Pt7Ge(110) (Fm-3m, #225) | GGA-PBEsol | specific surface energy 1.83 J/m²
LaRu4Sb12 (Im-3) | GGA-PBEsol | ρ 8.36 g/cm^3 | energy relative to competing phases -34 meV/atom | DOS at the Fermi level 0.50 per eV per atom
nickel(II) selenite (NiSeO3) (Pnma, #62), (001) surface | r²SCAN+U | specific surface energy 0.41 J/m²
MgCd2Zn2S5 (I-4m2, #119) | r²SCAN | ΔH_f -1.03 eV/atom
CuHgInTe3(010) (Cm, #8) | HSE06, as a correction to r²SCAN+rVV10 | ionisation energy (IE) of the most stable crystal face calculated with HSE06 4.99 eV | EA (HSE06) 4.29 eV
Ti4NiBi2 (I4/mcm) | r²SCAN | ρ 8.16 g/cm^3 | energy relative to competing phases -45 meV/atom | cohesive energy E_c 4.33 eV/atom | DOS at the Fermi level 0.41 per eV per atom
Ti2VMo2 (I4/mmm, #139) | r²SCAN | ρ 7.22 g/cm^3 | energy relative to competing phases 74 meV/atom | cohesive energy E_c 5.09 eV/atom | DOS at the Fermi level 1.19 per eV per atom
Sc5As4Se (Immm, #71) | r²SCAN+rVV10 | B_0 94 GPa
ordered Cd0.2Zn0.8O(312) (I-4, #82) | r²SCAN+rVV10 | VBM depth below vacuum (semi-local functional) 6.02 eV | electron affinity at the semilocal level 5.28 eV
Ag8Ga7MoO16 (R-3m, #166) | HSE (remark: the magnetic order is undecided) | magnetic moment per atom 0.00 μB/atom
AgHg2GaSe4 (I-42m) | HSE | calculated band gap 0.56 eV
zinc blende gallium mononitride | HSE | calculated E_g^dir 3.00 eV | calculated fundamental gap including spin–orbit effects 3.00 eV | ρ 6.11 g/cm^3 | energy relative to competing phases 10 meV/atom; vs measured: band gap 3.28 eV (zinc blende, direct), band gap 3.3 eV (cubic), density 6.095 g/cm³ (zincblende)
RbMg4As2P(001) (P4/mmm, #123) | the study of adsorption in HSE06+D4 (starting from r²SCAN+rVV10's structures) | E_ads of CO (HSE06+D4) -0.29 eV
Sc3TaN4 (Cmmm, #65) | r²SCAN | surface energy γ of the lowest-energy face in its most stable termination at the nitrogen-rich limit 1.35 J/m²
ordered Cd0.875Zn0.125Te (F-43m, #216), Cu dopant on a Zn site (Cu_Zn) | r²SCAN+rVV10, against HSE06's band edges | acceptor ionisation energy (E_A − E_V) 0.23 eV | trap depth of the deepest defect level, relative to the nearest band edge 0.23 eV | defect-related photoluminescence (PL) peak energy 1.33 eV | defect capture barrier E_b (classical) 8.11 eV
monoclinic dysprosium sesquioxide (C2/m, #12), H interstitial (H_i) | derived from the study of a defect (r²SCAN, against HSE06's band edges), and from the study of self-trapping (r²SCAN, with the carrier's self-interaction removed) | energy change on substituting a proton for a hole -1.06 eV
umangite (Cu3Se2), (001) surface | RPBE | RPBE-calculated hydrogen adsorption energy ΔE_H* 0.44 eV | energy of adsorption of OH (GGA-RPBE) 1.08 eV | relative adsorption energy E_ad(H) − E_ad(OH) at the RPBE level -0.65 eV
Cu8Ti15WO40 (P1, #1) | r²SCAN | ρ 4.98 g/cm^3 | energy relative to competing phases 71 meV/atom | cohesive energy E_c 6.07 eV/atom | DOS at the Fermi level 0.21 per eV per atom
Zr3N (R-3c, #167), F interstitial (F_i) | r²SCAN | E_bind (single F interstitial) 4.02 eV | excess volume of the cell with one added F atom over the pristine cell 2.3 Å^3 | M_tot(host cell + one F atom) − M_tot(host cell) 0.00 μ_B
Ag24RuP7Te32 (Cm, #8) | r²SCAN+rVV10 | atomic volume 29.1 Å3/atom
KTb2CuS4 (Cmcm, #63) | HSE (remark: 4f levels left out) | calculated E_g^dir 2.05 eV | calculated fundamental gap including spin–orbit effects 1.88 eV
SrNiAl2 (Cmcm), (010) surface | RPBE (remark: on (010), next to Al and Sr) | dissociative chemisorption energy of H2 with fragments on neighbouring sites at the RPBE level -0.74 eV
Sc7Al8TaF48 (P-1, #2) | r²SCAN | ΔH_f -3.97 eV/atom
Mg2TaN3 (Cmc21, #36) | r²SCAN+rVV10 | ΔH_f -1.30 eV/atom
CuCr2S4 (Fd-3m), (100) surface | r²SCAN (remark: on the CrS2 side of (100), O next to Cr, H to S) | final-state energy for H2O dissociation onto adjacent sites (r2SCAN) 0.04 eV
ScAlGe(100) (Cmcm, #63) | r²SCAN | r²SCAN adsorption energy E_ads of molecularly adsorbed CH4 -0.22 eV
Cu5Si2 (C2/m) | r²SCAN | calculated band gap 0.00 eV
koechlinite (Bi2MoO6), Co dopant on a Bi site (Co_Bi) | r²SCAN, against HSE06's band edges | donor ionization energy 2.24 eV | acceptor ionisation energy (E_A − E_V) 1.55 eV | trap depth of the deepest defect level, relative to the nearest band edge 1.55 eV
ScOsSi (Pnma, #62) | r²SCAN | magnetic moment per atom 0.00 μB/atom
LaAg(IO3)4 (Cc, #9) | HSE | calculated band gap 3.97 eV
KBiO2 (C2/c, #15) | r²SCAN | atomic volume 19.1 Å3/atom; vs measured: volume 18.92 Å³/atom (diffraction)
PdTe5 (P2/m, #10) | r²SCAN+rVV10 | E_surf for the lowest-energy termination of the most easily formed face 0.27 J/m² | WF of the most easily formed facet in its most stable termination 4.59 eV